First-principles data

Calculations on C2Sc in #191 with MACE-MPA-0 (machine-learned potential) (remark: doubtful: it relaxed to a cell whose proportions differ from the given one's by over 8%) yield a mean atomic volume of 8 Å^3/atom.

With DFT (PBEsol), we obtain for Pb2SSe in P4/mmm a mean atomic volume of 27 Å^3/atom.

With PET-MAD-S 1.6 (machine-learned potential), we obtain for O6PbSrTiZr in #25 (-3% uniaxial strain along [001]) a mean atomic volume of 13 Å^3/atom.

With PBE+U, we obtain for La2NiO4 in Cmce a mean atomic volume of 14 Å^3/atom. Experimentally, it has a volume of 13.47 Å³/atom (diffraction).

With EAM (force field), we obtain for Al8MoTi3 in #44 a mean atomic volume of 17 Å^3/atom.

Calculations on In4As3P in P-43m (+1.5% uniaxial strain along [001]) with CHGNet 0.3.0 (machine-learned potential) yield a mean atomic volume of 29 Å^3/atom.

With r²SCAN+rVV10, we obtain for AlGaN2 in P3m1 (-3% biaxial strain in the (11-20) plane) a mean atomic volume of 10 Å^3/atom.

With PET-MAD-S 1.6 (machine-learned potential), we obtain for Al2InN4Sb in #6 a mean atomic volume of 13 Å^3/atom.

Calculations on ThO2 in Pnma with DFT (PBEsol) yield a mean atomic volume of 13 Å^3/atom. In experiments on ThO2 (Fm-3m), the volume is 14.57 Å³/atom (diffraction).

Calculations on Ca2O6SbTa in #87 (at 2 GPa) with PET-OMat-S (machine-learned potential) yield a mean atomic volume of 14 Å^3/atom.

With MACE-MPA-0+D3(BJ) (machine-learned potential), we obtain for HfO3Sr in #63 a mean atomic volume of 14 Å^3/atom.

With DFT (PBE), we obtain for SiTi in #65 (-2.4% biaxial strain in the (100) plane) a mean atomic volume of 14 Å^3/atom.

With rev-vdW-DF2, we obtain for SnReSe4 in P3m1 (at 0.5 GPa) a mean atomic volume of 23 Å^3/atom.

With DFT (PBE), we obtain for AlB2N4Sc in #111 a mean atomic volume of 9 Å^3/atom.

Calculations on Br3Cl3Cs2Tl2 in #42 with DFT (PBEsol) yield a mean atomic volume of 36 Å^3/atom.

Calculations on ordered InP0.5As0.5 in #156 with r2SCAN meta-GGA yield a mean atomic volume of 27 Å^3/atom.